Calculations on a neutral phosphorus vacancy defect (site 3 of 3) in InGa2P3 (space group P2_1, #4) (24-atom supercell, elemental reference states) with LDA (remark: doubtful: it includes the strain energy of another functional's geometry) yield a formation energy of 3.3 eV. Calculations on a sheet of In2Al3GaSe4S2 with PBEsol (remark: doubtful) yield an electron affinity of 3.9 eV. With PBEsol, we obtain for ordered Ge0.75Si0.25O2 (space group Cmmm, #65) a lattice constant a of 6.182 Å, a lattice constant b of 6.198 Å and a lattice constant c of 5.692 Å. With SevenNet-l3i5+D3(BJ) (machine-learned potential), we obtain for a neutral Se-on-Si antisite in orthorhombic SiSe2 (space group Ibam) (36-atom cell, Si-rich) (remark: doubtful) a formation energy of 2.9 eV. With PBE, we obtain for the (11-20) face of rhombohedral Bi (space group R-3m, #166) (11.5 Å slab) (remark: doubtful) a density of states within about 0.2 eV of the Fermi level of 0.126 states/eV per atom. With revPBE, we obtain for the (100) face of ordered Zr0.5Hf0.5O2 (space group I-4m2, #119) (6.0 Å slab) (remark: doubtful: it includes the strain energy of another functional's geometry) a surface energy of 0.8 J/m². Calculations on Cs3P2Br7Cl2 (space group Cm, #8) with r2SCAN yield a density of 3.844 g/cm³, a mean distance to the nearest neighbour of 2.702 Å, a lattice constant a of 13.21 Å, a lattice constant b of 7.670 Å, a lattice constant c of 9.302 Å and a β of the conventional cell of 90.36 °. Calculations on the (11-20) face of Pd2AgSn2 (space group P3m1, #156) (4.4 Å slab) with r2SCAN yield a work function of 4.6 eV. Calculations on titanium on the hafnium site in HfTe2 (space group P-3m1, #164) (substituted fraction x = 1/9) with PBE+D3(BJ) yield a lattice constant a of 3.863 Å, a lattice constant c of 6.544 Å, a mean distance from the doped site to its 6 nearest neighbours of 2.800 Å and a change in volume per atom of -1.286 %. Calculations on GaB3P4 (space group P-43m, #215) with HSE06 yield a calculated band gap of 1.1 eV. With PET-OMat-S (machine-learned potential), we obtain for a sheet of ordered In0.5Ga0.5Se (space group R3m, #160) (1 monolayer) (remark: doubtful: it includes the strain energy of another functional's geometry) a formation energy of -0.5 eV per atom. With PBEsol, we obtain for the (11-20) face of CdSe (space group P6_3/mmc, #194) (4.1 Å slab) an ionization energy of 6.1 eV. Measurements on CdSe (P63mc) find an ionisation energy of 6.62 eV (photoemission). With PBE, we obtain for the (110) surface of chalcopyrite InGaP2 (space group I-42d) (8.0 Å film) an ionization energy of 5.3 eV. With PBE, we obtain for S substituting for Se (next to 2 Sc and 2 Zr) in Sc2ZrAs2Se2 (space group Pmmm) (1 in 8) a substitution energy of -0.3 eV. With PET-OMAD-S (machine-learned potential), we obtain for neutral nitrogen in an interstitial position in Al8BC5 (space group R-3m, #166) (42-atom supercell, elemental reference states) a formation energy of -1.4 eV. With EAM (force field), we obtain for Cu2Al3 (space group R-3m, #166) a volume of 13 Å³ per atom.